Simulation summary

trigonal ZrHf2Pb3O9 (P3m1); LDA; calculated direct gap E_g,dir: 3.019 eV
hexagonal Ni5Ta (P-62m), -1.5% axial strain in the [0001] direction; EAM (force field); ΔE vs. the undeformed cell: 1.818 meV per atom; σ (uniaxial, tension positive): -3.260 GPa
tetragonal AgPbO2 (P4/mmm); PBEsol; ΔH_f: -0.54 eV/atom
rhombohedral WMoHfC2 (R3m); SevenNet-0 (machine-learned potential); minimum optical phonon frequency ω_min at the Γ point (imaginary modes negative): 78.00 1/cm
trigonal Rb2TeO3 (rubidium tellurite) (P321), biaxially strained by +0.75% in the (0001) plane; HSE06; calculated E_gap: 4.78 eV
tetragonal Ga2Te5 (digallium pentatelluride) (I4/m), +2.25% axial strain in the [100] direction; HSE06; lattice constant c: 6.900 Å; D_calc: 5.517 g/cm³; mean nearest-neighbour distance: 2.700 Å; shortest Ga–neighbor distance in the first coordination shell: 2.647 Å; distance from gallium to the furthest atom in its first coordination sphere: 2.650 Å; mean strain normal to the load axis: 0.117 % [experiment: unstrained Ga2Te5 (I4/m): a = 7.913, c = 6.848 Å (X-ray diffraction); unstrained Ga2Te5 (tetragonal, I4/m): density 5.85 g/cm³ (single crystal, directly measured density)]
tetragonal KO8 (I4mm); mBEEF; atomic volume: 15.8 Å^3/atom
TiTa2Mo (Fm-3m), on the lattice of TiV2Mo; BEEF-vdW; calculated E_gap: 0.00 eV